Simulation summary

Ba2H2S (#164), (11-20) slab, 8.9 Å film by HSE → ionization energy 4.4 eV
ordered In0.5Al0.5I2 (#11) by LAK → calculated widest gap near the Fermi level 3.084 eV, calculated gap between filled and empty levels 3.084 eV
Fe5PtPd3Ni (P4mm), (110) surface, 5.6 Å film by HSE → work function 4.5 eV
A15 Nb3Si (Pm-3n), Sb substituting for Nb, 1 in 24 by r2SCAN+D3(BJ)-ATM → density of states within about 0.4 eV of the Fermi level 0.768 states/eV per atom
La5Ga2 (C2/c), (001) surface, 8.7 Å film by HSE → work function 2.7 eV
AlAu (#62), Fe substitutional on Au, 6.25% Fe by AM05 (remark: doubtful) → net spin moment of the cell 1.227 μB
D019 Ti3Sn (P63/mmc), Pb substituting for Sn, 1 in 6 by GGA-PBEsol → substitution energy 0.9 eV
HoTlS2 (R-3m) by PBEsol+U (remark: not the ground state) → density of states within about 0.2 eV of the Fermi level 1.125 states/eV per atom, mean Fermi velocity 1.223 10⁵ m/s, spin polarisation near the Fermi level -86.71 %, largest spin moment on one atom 3.662 μB
ordered ZrCuSiAs0.5P0.5 (#99), neutral As monovacancy, 32-atom cell, from the pure elements by HSE (remark: doubtful: it includes the strain energy of another functional's geometry) → formation energy 2.6 eV
C15 TiCo2 (Fd-3m), K substituting for Ti, 1 in 8 by GGA-PBEsol → density of states within about 0.4 eV of the Fermi level 1.339 states/eV per atom
ordered NbW0.5Mo0.5Si4 (#35), neutral Si monovacancy (next to 1 Mo, 1 Nb, 5 Si and 3 W), 36-atom cell by SG4 → density of states within about 0.4 eV of the Fermi level 0.338 states/eV per atom
KBr (R3m) by evGW@r2SCAN → calculated band gap 7.6 eV; vs measured: KBr (NaCl structure, Fm-3m): band gap = 7.5 eV (approximate value)
B2 AgSc (#221) by r²SCAN → lattice constant a 3.417 Å, density 6.358 g/cm³, mean distance to the nearest neighbour 2.960 Å, shortest distance between two atoms 2.960 Å; vs measured: a = 3.412 Å (diffraction)
SrCa4S5 (C2/m) by WC (remark: doubtful: it includes the strain energy of another functional's geometry) → formation energy -2.4 eV/atom
CuGaZn3 (#63), (110) slab, 8.1 Å film by r2SCAN+rVV10 → surface energy 1.3 J/m2
CoO6SeSr (#149), (11-20) slab, 9.7 Å film by GGA-PBEsol (remark: doubtful) → ionization energy 6.0 eV